First-principles data

At the r2SCAN meta-GGA level, wurtzite cadmium telluride [P6_3mc, #186] (+1% strain applied along the [0001] axis) (remark: without LO-TO splitting) shows a highest optical phonon frequency at Γ of 139 1/cm. Experimentally, unstrained CdTe (F-43m) has a highest zone-centre phonon of 141 cm⁻¹ (Raman scattering).

At the WC level, Sr2CN2F2 [P-3m1, #164] (+0.5% strain applied along the [1-100] axis) shows an elastic strain energy of 0.080 meV/atom and a uniaxial tensile stress (negative in compression) of 0.349 GPa.

At the HSE06 hybrid DFT level, Zn2Cd2SeTe3 [C2, #5] shows a calculated Eg^dir of 1.682 eV.

According to r2SCAN+D3(BJ), Hf3TeSe2H3I3 [Cm, #8] has a formation energy per atom of -1.10 eV/atom.

At the DFT (PBEsol) level, Li2AgAs [P6_3/mmc, #194] shows an elastic stiffness constant C33 of 84.54 GPa, an elastic stiffness constant C44 of 18.34 GPa, a ν_VRH of 0.278, a polycrystalline longitudinal sound velocity of 4.195 km/s, a polycrystalline transverse sound velocity of 2.328 km/s and a θD from the mean sound velocity of 302.6 K.

According to r2SCAN meta-GGA, NbPd4 [I4/m] (-0.5% biaxial strain in the (001) plane) has a lattice strain Δd/d0 of the (001) planes of 0.673 %.

According to SevenNet-l3i5 (machine-learned potential), Ba2Sn3O8 [C2/m, #12] (+1.5% equibiaxial strain in (001)) (remark: without LO-TO splitting) has a highest optical phonon frequency at Γ of 580 1/cm.

According to r2SCAN meta-GGA, Ba2PtSe [R-3m, #166] has a calculated Eg of 1.83 eV.

According to PET-MAD-S 1.6 (machine-learned potential), FrAg4Br5 [Immm, #71] has a formation energy per atom of -0.75 eV/atom.

At the DFT (PBEsol) level, TiRh3 [Pm-3m] (-3% uniaxial strain along [111]) (remark: without LO-TO splitting) shows a highest optical phonon frequency at Γ of 252 1/cm.

According to DFT (PBEsol), thortveitite-type scandium disilicate (+1.5% equibiaxial strain in (100)) has a static dielectric constant ε0 of 10.8.

At the DFT (PBEsol) level, CaZnAgGa [F-43m] shows a formation energy per atom of -0.20 eV/atom.